Compound & Symmetry & Functional & Remark & Result & experiment \\
\hline
LiBiF₆ & R3̄ & r²SCAN & - & computed Eg (direct) 3.71 eV & - \\
KNa₂HS₂ & P6₃mc & HSE06 & - & computed Eg (direct) 3.52 eV & - \\
Ba2IrNbO6 & Fm-3m & HSE06 & - & computed Eg (direct) 2.99 eV & - \\
ScTaS4 & P2 & HSE06 & - & computed Eg (direct) 1.42 eV & - \\
Al₂SiO₅ & Imm2 & r²SCAN & - & computed Eg (direct) 5.01 eV & Al2SiO5 (Pnma): band gap 9.1 eV (single crystal, XPS valence edge plus core-level electron energy loss onset) \\
Na2NiTe2 & Cmc21 & HSE06 & - & computed Eg (direct) 1.93 eV & - \\
PbCeThO₆ & Imm2 & HSE06 & - & computed Eg (direct) 1.85 eV & - \\
Rb₃NaF₄ & R3̄m & HSE06 & - & computed Eg (direct) 7.71 eV & - \\
Cu₂GeS₃ & C222₁ & HSE06 & - & computed Eg (direct) 1.44 eV; mass density 4.39 g/cm3; energy above the convex hull of competing phases 5 meV per atom & Cu2GeS3 (Cc): band gap 1.65 eV (powder, 295 K, quantum-efficiency edge); Cu2GeS3 (α, tetragonal): density 4.46 g/cm³ (experimental) \\
Zn₂SbBF₄ & P2₁2₁2₁ & HSE06 & - & computed Eg (direct) 3.43 eV & - \\
Bi₂O₂Te & I4/mmm & HSE06 & - & computed Eg (direct) 1.72 eV & - \\
SrCuSbOS₂ & P2₁/m & HSE06 & - & computed Eg (direct) 2.41 eV & - \\
PbMg₂SnO₆ & R3 & HSE06 & - & computed Eg (direct) 3.38 eV; mass density 6.71 g/cm3; energy above the convex hull of competing phases 21 meV per atom & - \\
LiAlSn₂As₄ & I4̄ & HSE06 & - & computed Eg (direct) 1.35 eV & - \\
Sc3Ta3O2Se10 & P-1 & HSE06 & - & computed Eg (direct) 1.09 eV; computed band gap with SOC 0.91 eV & - \\
RbBiO₂ & C2/c & HSE06 & - & computed Eg (direct) 3.06 eV & - \\
Ca(ClO2)2 & P-1 & HSE06 & - & computed Eg (direct) 4.36 eV & - \\
KAg₃TiSe₄ & P4̄3m & r²SCAN+rVV10 & - & computed Eg (direct) 1.94 eV & - \\
Mg₂ScTaO₆ & R3 & HSE06 & - & computed Eg (direct) 5.82 eV & - \\
Li₂BiSbS₄ & Cm & HSE06 & - & computed Eg (direct) 0.37 eV; mass density 4.48 g/cm3; energy above the convex hull of competing phases 42 meV per atom & - \\
PdV₂O₆ & P2/m & r²SCAN & - & computed Eg (direct) 0.89 eV & - \\
monoclinic SmNbO₄ & - & HSE06 & 4f levels left out & computed Eg (direct) 5.35 eV & band gap 4.95 eV (monoclinic fergusonite, powder, UV-vis diffuse reflectance) \\
SrC₂O₂N₂ & R3c & HSE06 & - & computed Eg (direct) 5.40 eV & - \\
In₃AsSe₂S & R3m & r²SCAN+rVV10 & - & computed Eg (direct) 0.64 eV & - \\